Calculated properties

According to DFT (r2SCAN), the (211) face of cubic double perovskite barium bismuth oxide (top layer half a plane of BaBiO, then 2 O) has a mean surface energy of 0.74 J/m² and a mean tensile surface stress averaged over directions of 1.0 N/m.
According to r2SCAN+rVV10, a self-trapped electron polaron in SrCa2Se3 (space group P-3m1) (remark: no self-trapped carrier was found) has a trapping energy of 0.00 eV.
At the r2SCAN with HSE06 band edges level, a Mg_Y center in xenotime yttrium(III) phosphate (remark: further charges may be stable) shows a unpaired electrons (charge 0) of 1 and a unpaired electrons (charge -1) of 0.00.
At the r2SCAN+rVV10 with HSE06 band edges level, As vacancy in In7AlAs8 (space group F-43m) (site 16e at 0.88 0.88 0.88, in the growth that favours it most) (remark: further charges may be stable) shows a formation energy with Fermi level at valence band top (charge +3) of 1.61 eV, a formation energy with Fermi level at valence band top (charge +2) of 1.76 eV, a formation energy with Fermi level at valence band top (charge +1) of 1.25 eV and a formation energy with Fermi level at valence band top (charge 0) of 1.95 eV.
At the DD-RSH-CAM level, a Cr_Cu center in chalcopyrite copper aluminum selenide (space group I-42d) shows a transition level above valence band (+1/0) of 1.58 eV and a transition level below conduction band (+1/0) of 1.46 eV.
According to DFT (r2SCAN), the (100) face of Sc4SiSe3 (space group I4/mmm) (top layer Sc4SiSe3, then Sc4SiSe3) has a surface energy of 0.6 J/m².
According to r2SCAN+rVV10 with HSE06 band edges, N on Te's site in Ag2HgGeTe2S2 (space group C2) has a unpaired electrons (charge 0) of 1 and a unpaired electrons (charge -1) of 0.00.
At the DFT (r2SCAN) level, the (103) face of Li2La2Ti3O10 (space group I4/mmm) (top layer half a plane of TiO, then O) shows an outer atoms move out from slab middle (Ti) of 0.01 Å and an outer atoms move out from slab middle (O) of 0.46 Å.
According to r2SCAN+rVV10, the (100) face of pyrite-type manganese ditelluride (top layer half a plane of Mn, then Te) has a surface energy of 0.7 J/m².
As measured, BiS2 (monoclinic high-pressure phase, C2/m) has a band gap of 1.1 eV (powder, UV-Vis-NIR spectroscopy). At the r2SCAN+rVV10 level, BiS2 (space group P21) shows a computed band gap of 1.1 eV.
According to DFT (r2SCAN), the (001) face of sodium tetrahydridogallate (space group Cmcm) (top layer H, then NaGaH2) has a surface energy of 0.1 J/m².
According to DFT (r2SCAN), the (10-10) face of ErPdZn (space group P-62m) (top layer Er, then Pd) has a surface energy of 1.5 J/m².
According to r2SCAN+rVV10 with HSE06 band edges, Te on Bi's site in tetradymite-type Bi2Te2Se (space group R-3m) has a transition level above valence band (+1/0) of 0.70 eV and a transition level below conduction band (+1/0) of 0.00 eV.
At the r2SCAN with HSE06 band edges level, an Al_Si center in chalcopyrite-type zinc silicon diphosphide shows a transition level above valence band (0/-1) of 0.04 eV and a transition level below conduction band (0/-1) of 1.94 eV.
According to r2SCAN+rVV10, Pb3Bi2Se2S4 (space group R-3m) has a nearest neighbours (Bi–Se) of 2.85 Å and a nearest neighbours (Pb–S) of 2.95 Å.
According to hybrid DFT (HSE06), interstitial Au diffusion in zinc telluride (-1 charge state) has a migration barrier (in all three dimensions) of 0.49 eV.